Computed values

BaLaCu2O5 in P4/mmm by DFT-PBEsol -> mass per unit volume 6.95 g/cm3, D(E_F) 0.50 per eV per atom
Mn2NaF6 in P-1 by DFT-PBE -> largest site-resolved magnetic moment 3.54 μ_B, J_s 0.00 T, energy of the lowest non-ferromagnetic order relative to the ferromagnetic state -13 meV per magnetic atom
Ca2Rh6B3 in P-6m2 by DFT-r2SCAN -> heat of formation -0.6 eV atom⁻¹
Pd2HgIn in P4/mmm by PBEsol, harmonic -> softest optical mode frequency at q = 0 in GGA-PBEsol (negative if unstable) 90 1/cm, highest Γ-point phonon frequency without LO-TO splitting (PBEsol) 162 1/cm, lowest phonon frequency at cell-doubling q-points (PBEsol, negative if imaginary) 33 1/cm, largest imaginary phonon frequency from PBEsol (shown as negative, 0 if none) 0 1/cm, highest phonon frequency calculated with PBEsol 188 1/cm, mean vibrational frequency calculated with the PBEsol functional 105 1/cm
AuTlTe in Cmcm by r²SCAN+rVV10 -> mass per unit volume 9.04 g/cm3, atomization energy per atom 3.05 eV atom⁻¹
spherocobaltite (CoCO3) by r²SCAN+U+rVV10 -> largest site-resolved magnetic moment 2.64 μ_B, J_s 0.00 T, energy of the lowest non-ferromagnetic order relative to the ferromagnetic state -7 meV per magnetic atom [experiment: saturation magnetisation = 0.0603 T (in the basal plane, spontaneous weak ferromagnetic moment of canted antiferromagnet, not sublattice saturation)]
NiMoSi in Pnma by DFT-r2SCAN -> shear elastic modulus 100.8 GPa, elastic modulus 266 GPa
Pb6GdLi2 in F-43m by DFT-r2SCAN -> atomic volume 28 Å³ per atom
TiUO5 in C2/c by r²SCAN+rVV10 -> mean Li half-cell voltage on discharge to 0.05 V 0.73 V, lithium storage capacity with a lower cutoff voltage of 0.05 V 708 mAh/g, relative volume change upon reaction with lithium down to 0.05 V 67 %
BaB2O3F2 in P63cm by DFT-r2SCAN -> mass per unit volume 4.67 g/cm3, ΔE vs. competing phases 16 meV per atom, atomization energy per atom 6.24 eV atom⁻¹
Zr2AlSi in Amm2 by DFT-r2SCAN -> heat of formation -0.8 eV atom⁻¹
Be15Cu2Zr2 in R-3m by DFT-r2SCAN -> mass per unit volume 3.97 g/cm3, ΔE vs. competing phases -11 meV per atom, atomization energy per atom 4.26 eV atom⁻¹, D(E_F) 0.21 per eV per atom
Sm5Ge3C in P63/mcm by DFT-PBEsol -> f-electron excitation energy to the unoccupied bands in the Hubbard-I approximation 5.0 eV
B2O3 in Fdd2 by DFT-HSE06 -> calculated E_g^dir 7.70 eV
Ti2Ge3O10 in Cm by DFT-r2SCAN -> ΔE vs. competing phases 26 meV per atom
Hf4B2O in P-3m1 by DFT-r2SCAN -> shear elastic modulus 78.7 GPa, elastic modulus 207 GPa
B33 NiHf in Cmcm by DFT-r2SCAN -> shear elastic modulus 35 GPa, elastic modulus 97 GPa
Ti2CuH2 in I4/mmm by DFT-r2SCAN -> heat of formation -0.3 eV atom⁻¹
rock-salt MnO in Fm-3m by PBE0 -> atomic volume 11 Å³ per atom [experiment: volume = 10.96 Å³/atom (diffraction)]
BeTa2Zr3Si3 in P63/mcm, treated as non-magnetic by DFT-r2SCAN -> atomic volume 16 Å³ per atom
LiLu3Au2In3 in P-62m by DFT-r2SCAN -> mass per unit volume 11.00 g/cm3, ΔE vs. competing phases -23 meV per atom, atomization energy per atom 3.88 eV atom⁻¹, D(E_F) 0.36 per eV per atom
AgBaP7 in P-1 by DFT-HSE06 -> calculated bandgap 2.4 eV
InCa3N3 in P63/m by DFT-r2SCAN -> magnetization M 0.0 μ_B/atom
Zn2CuK3As3 in P-62m by DFT-r2SCAN -> atomic volume 26 Å³ per atom
VBO4 in R-3 by DFT-r2SCAN -> atomic volume 20 Å³ per atom
In4RbI5 in P4/mmm by DFT-HSE06 -> calculated bandgap 1.7 eV
Pd5FeMnZr in I4mm by DFT-r2SCAN (remark: the magnetic order is undecided) -> largest site-resolved magnetic moment 4.07 μ_B, J_s 0.07 T, absolute DOS spin polarization at E_F 21 %, energy of the lowest non-ferromagnetic order relative to the ferromagnetic state -122 meV per magnetic atom
AgTe2Br in C2 by r²SCAN+rVV10 -> mass per unit volume 5.71 g/cm3, ΔE vs. competing phases 49 meV per atom, atomization energy per atom 2.59 eV atom⁻¹
Cu4AgLuS4 in P2/m by DFT-HSE06 -> calculated bandgap 1.6 eV
SeI2O6 in C2/c by r²SCAN+rVV10 -> magnetization M 0.0 μ_B/atom
CuMn2F6 in P-1 by r²SCAN+U -> heat of formation -2.6 eV atom⁻¹
MoCl3 in R-3c by r²SCAN+U+rVV10 -> heat of formation -1.2 eV atom⁻¹ [experiment: MoCl3 (monoclinic): formation enthalpy = -393 kJ/mol (298 K)]